GaAl2P3 in P3m1, -2.4% biaxial strain in the (0001) plane
functional: DFT (PBEsol)
remark: without LO-TO splitting
top zone-centre optical mode: 456 1/cm

Ga4NAs2Sb in #121, at p = 1.5 GPa
functional: hybrid DFT (HSE06)
remark: without LO-TO splitting
top zone-centre optical mode: 551 1/cm

HfVC in #69
functional: hybrid DFT (HSE06)
remark: without LO-TO splitting
top zone-centre optical mode: 615 1/cm

LaAuO2 in #166
functional: DFT (PBEsol)
remark: without LO-TO splitting
top zone-centre optical mode: 642 1/cm

YNb2Ge2 in #139
functional: hybrid DFT (HSE06)
remark: without LO-TO splitting
top zone-centre optical mode: 282 1/cm

ZrPt3Si2 in #191
functional: hybrid DFT (HSE06)
remark: without LO-TO splitting
top zone-centre optical mode: 426 1/cm

Li2GeSe3 in Imm2, -1% biaxial strain in the (001) plane
functional: DFT (r2SCAN)
remark: without LO-TO splitting
top zone-centre optical mode: 369 1/cm

ScLiTe2 in #160
functional: DFT (PBEsol)
remark: without LO-TO splitting
top zone-centre optical mode: 370 1/cm

HfSnS2Se2 in #44
functional: DFT (r2SCAN)
remark: without LO-TO splitting
top zone-centre optical mode: 322 1/cm

SrC2 in #12
functional: DFT (r2SCAN)
remark: without LO-TO splitting
top zone-centre optical mode: 1920 1/cm
expt.: SrC2 (I4/mmm): highest zone-centre phonon 1847 cm⁻¹ (powder, Raman)

Pb2MgSnSe4 in #10, uniaxially strained by +2.25% along [010]
functional: CHGNet 0.3.0 (machine-learned potential)
remark: without LO-TO splitting
top zone-centre optical mode: 126 1/cm

ZrGa2Al in #123
functional: DFT (PBEsol)
remark: without LO-TO splitting
top zone-centre optical mode: 294 1/cm